Calculated properties

Sr2TlAsI2 (P-6m2) ((0001) biaxial strain, ε_∥ = +2.25%, ε_⊥ = 0) was studied in hybrid DFT (HSE06), where its calculated direct gap E_g,dir equals 1.177 eV.

Within hybrid DFT (HSE06), Pb3Si3N8 (R3) is found to have a calculated direct gap E_g,dir of 1.464 eV.

As measured, BaSnP2O8 (C2/m) has an optical gap of 3.65 eV (UV absorption edge, UV-Vis absorption). Within HSE06@PBE, α-BaSnP2O8 is found to have a calculated direct gap E_g,dir of 5.997 eV.

As measured, Al0.5In0.5N (alloy, wurtzite, P63mc) has an optical gap of 2.56 eV (film, sputtered on sapphire, degenerate n-type 10^20-10^21 cm-3, Burstein-Moss shifted). Within DFT (r2SCAN), InAlN2 (P3m1) (+1.5% uniaxial strain along [0001]) is found to have a calculated direct gap E_g,dir of 1.240 eV.

Sr2SnTiO6 (Fm-3m) was studied in DFT (PBEsol), where its calculated direct gap E_g,dir equals 3.173 eV.

WMoTe4 (P-6m2) was studied in HSE06@PBE, where its calculated direct gap E_g,dir equals 1.379 eV.

As measured, unstrained Li2CdSnS4 (Pmn21) has a band gap of 3.26 eV (powder, diffuse reflectance). wurtz-stannite Li2CdSnS4 ((010) biaxial strain, ε_∥ = +3%, ε_⊥ = 0) was studied in HSE06@PBE, where its calculated direct gap E_g,dir equals 2.781 eV.

Within HSE06@PBE, HfZr3O8 (C222) (+3% biaxial strain in the (100) plane, other dimensions held) is found to have a calculated direct gap E_g,dir of 6.005 eV.

Measurements on GaAlO3 (alloy, R-3c) find a band gap of 6.45 eV (film, XPS energy-loss onset). monoclinic GaAlO3 (C2/m) ((001) biaxial strain, ε = -1%) was studied in DFT (PBEsol), where its calculated direct gap E_g,dir equals 3.695 eV.

Within DFT (PBEsol), NaLaSn2O6 (P4/mmm) is found to have a calculated direct gap E_g,dir of 2.222 eV.

Within HSE06@PBE, 3R-MoSSe (+3% axial strain in the [11-20] direction) is found to have a calculated direct gap E_g,dir of 1.994 eV.

Within HSEsol, TiSi2O6 (C222) (at the lattice parameters of GeSi2O6) is found to have a calculated direct gap E_g,dir of 6.397 eV.

Sr2SbNbO6 (I4/m) was studied in DFT (PBEsol), where its calculated direct gap E_g,dir equals 1.157 eV.

Within optB86b-vdW, Ga2ScN3 (P63mc) (+2.4% axial strain in the [11-20] direction) is found to have a calculated direct gap E_g,dir of 1.935 eV.

LaSnAlTiO6 (F-43m) (+2% axial strain in the [111] direction) was studied in HSEsol (remark: doubtful: the cell's symmetry or starting geometry may have kept it from a lower structure), where its calculated direct gap E_g,dir equals 3.339 eV.

MgCdZn2O4 (Amm2) (+1.5% axial strain in the [010] direction) was studied in DFT-LDA, where its calculated direct gap E_g,dir equals 0.616 eV.

Experimentally, ScN (rock-salt, Fm-3m) at ambient pressure has a smallest direct gap of 2.1 eV. Within DFT (r2SCAN), B1 ScN (at p = 5 GPa) is found to have a calculated direct gap E_g,dir of 1.258 eV.

Experiment gives unstrained ScCuS2 (P3m1) a smallest direct gap of 2.3 eV (optical absorption). ScCuS2 (P3m1) (-1.6% axial strain in the [0001] direction) was studied in DFT (PBE), where its calculated direct gap E_g,dir equals 1.500 eV.

As measured, GaN (P63mc) has a band gap of 3.4 eV (2H). Within GW (G0W0@PBE), wurtzite GaN (P63mc) is found to have a calculated direct gap E_g,dir of 2.911 eV.

GeSi13 (R3m) ((0001) biaxial strain, ε = -2%) was studied in DFT (PBE), where its calculated direct gap E_g,dir equals 1.623 eV.

Experiment gives unstrained SiC (cubic, F-43m) a smallest direct gap of 6.0 eV (300 K). 14H-SiC ((10-10) biaxial strain, ε_∥ = +1.5%, ε_⊥ = 0) was studied in PBE0@PBE, where its calculated direct gap E_g,dir equals 4.589 eV.

CdHg2Zn2S5 (Imm2) (+0.75% biaxial strain in the (010) plane) was studied in DFT (r2SCAN), where its calculated direct gap E_g,dir equals 0.995 eV.

RbLiSO (P3m1) was studied in HSE06@PBE, where its calculated direct gap E_g,dir equals 2.083 eV.

cubic perovskite CsPbBr3 (-2.4% axial strain in the [111] direction) was studied in GW (G0W0@LDA), where its calculated direct gap E_g,dir equals 2.378 eV.